First-principles data

crystal	symmetry	system	method	remark	result	lab value
In2AlSe4	I-4	-	r²SCAN	-	density 4.632 g cm⁻³; average distance from each atom to its closest neighbor 2.489 Å	-
ScZnGa	P-62m	-	GGA-PBEsol	-	density of states within about 0.2 eV of the Fermi energy 0.629 states/eV per atom	-
MgNa2SiSe4	I-42m	-	r²SCAN	-	hole eff. mass (directional harmonic avg.) 1.128 m_0	-
Pt4Cu3	R3	-	MS-B86bl	-	density of states within about 0.2 eV of the Fermi energy 0.803 states/eV per atom	-
CuAuAl2Se4	I-4	-	MACE-MPA-0 (machine-learned potential)	-	volume per atom 23.6 Å^3/atom	-
AgCu7	Fm-3m	-	MACE-MPA-0 (machine-learned potential)	-	compression modulus 125 GPa	-
WFe2Ni	P4/mmm	+0.8% (001) biaxial strain	GGA-PBEsol	-	density of states within about 0.2 eV of the Fermi energy 0.917 states/eV per atom; Fermi velocity averaged over the Fermi surface 2.418 10⁵ m/s; spin polarization near the Fermi level -29.64 %; largest single-site spin moment (m_max) 0.981 Bohr magnetons; orbital moment of the most magnetic element 0.034 Bohr magnetons; strain-induced change in total energy 1.614 meV/atom	-
HfCo5	Cmmm	-	r2SCAN+rVV10	-	density of states within about 0.2 eV of the Fermi energy 0.629 states/eV per atom; spin polarization near the Fermi level -56.91 %; largest single-site spin moment (m_max) 1.782 Bohr magnetons	-
NbPt2	Immm	-	HISS	-	density of states within about 0.2 eV of the Fermi energy 0.379 states/eV per atom; Fermi velocity averaged over the Fermi surface 8.526 10⁵ m/s	-
Al6SbAs5	R3	-	GGA-PBEsol	-	formation energy from the elements -0.36 eV per atom	-
Li2TlAsS4	I-42m	-	GGA-PBEsol	doubtful	hole eff. mass (directional harmonic avg.) 0.677 m_0	-
YRh2B2C	I4/mmm	-	GGA-PBEsol	-	calculated E_gap 0.00 eV	-
Ru3Rh3Al2	Pmmm	-	DFT-LDA	-	density of states within about 0.2 eV of the Fermi energy 1.132 states/eV per atom	-
InGa3Al2N6	C222	-2% biaxial strain in the (001) plane	GGA-PBEsol	without LO-TO splitting	highest phonon wavenumber at q = 0 (without LO–TO splitting) 721 cm⁻¹	-
PbSiCSn	Pmm2	-	r²SCAN	-	power reflection coefficient at 589 nm 56.49 %; index of refraction at 589 nm 3.426; imaginary part of the refractive index at 589 nm 3.450; index of refraction at 193 nm 1.147; imaginary part of the refractive index at 193 nm 1.914	-
Zr2Si	I4/mmm	-	OFR2	-	formation energy from the elements -0.71 eV per atom	Zr2Si (CuAl2 type, I4/mcm): formation enthalpy = -50 kcal/mol, or -0.723 eV/atom (298 K)
C3H5N5	P21/c	at 4 GPa	PET-OMat-S+D3(BJ) (machine-learned potential)	-	lowest q = 0 optical phonon frequency ν_opt (minus sign if imaginary) 63.59 cm⁻¹	-
AgScInAl	Pmmm	-	WC	-	density of states within about 0.2 eV of the Fermi energy 0.536 states/eV per atom; Fermi velocity averaged over the Fermi surface 6.062 10⁵ m/s	-
Al2Ti2O7	C2/m	-	r²SCAN	-	CBM effective mass 1.67 m_0	-
C8H4I2O2	C2/c	same cell size and shape as C8H4Br2O2	DD-r2SCANH+SOC	-	calculated minimum direct band gap 5.516 eV	-
Mg2Ge	Pnma	+0.8% (001) biaxial strain	CHGNet 0.3.0 (machine-learned potential)	-	strain-induced change in total energy 0.471 meV/atom; mean biaxial stress (tension positive) 0.448 GPa	-
Sn3ZnO4	Amm2	-	rVV10	-	formation energy from the elements -1.35 eV per atom	-
ZrIr2Pt	P4/mmm	-	r²SCAN	-	compression modulus 277 GPa	-
Zr2FeRh	Fm-3m	-	mBEEF	-	magnetic moment 0.27 Bohr magnetons per atom	-
α-Ta2C	P-3m1	(10-10) plane strained biaxially by -4.5%, remaining dimensions unchanged	GGA-PBEsol	-	density of states within about 0.2 eV of the Fermi energy 0.265 states/eV per atom; strain-induced change in total energy 130.1 meV/atom; mean biaxial stress (tension positive) -37.54 GPa	-
gamma-MoC	P-6m2	-	SCAN	-	volume per atom 10.3 Å^3/atom	-
Na3TaF8	C2/c	at 6 GPa	GGA-PBEsol	-	volume per atom 11.1 Å^3/atom	Na3TaF8 (C2/c) at ambient pressure: volume = 12.28 Å³/atom (153 K, diffraction)
Sn3O4	P21/c	uniaxial strain ∥ [001]: +1.5%	LAK	-	hole eff. mass (directional harmonic avg.) 1.936 m_0	-
ordered LaAl0.5Ga0.5O3	R-3	-	r²SCAN	-	strong-absorption onset (α = 10 μm⁻¹) 5.369 eV; power reflection coefficient at 589 nm 13.11 %; index of refraction at 589 nm 2.135; imaginary part of the refractive index at 589 nm 0.000; index of refraction at 193 nm 2.544; imaginary part of the refractive index at 193 nm 0.982	-
C10H8BrN3O2	P21/m	+2% (001) biaxial strain	TPSSh	-	calculated E_gap 3.22 eV	-
TiGe	Cmmm	same cell size and shape as TiSi	PET-OMat-S (machine-learned potential)	without LO-TO splitting	highest phonon wavenumber at q = 0 (without LO–TO splitting) 328 cm⁻¹	-
ordered MnPt5As0.5P0.5	I4/mmm	spin polarisation off	HSE	-	calculated E_gap 0.00 eV	-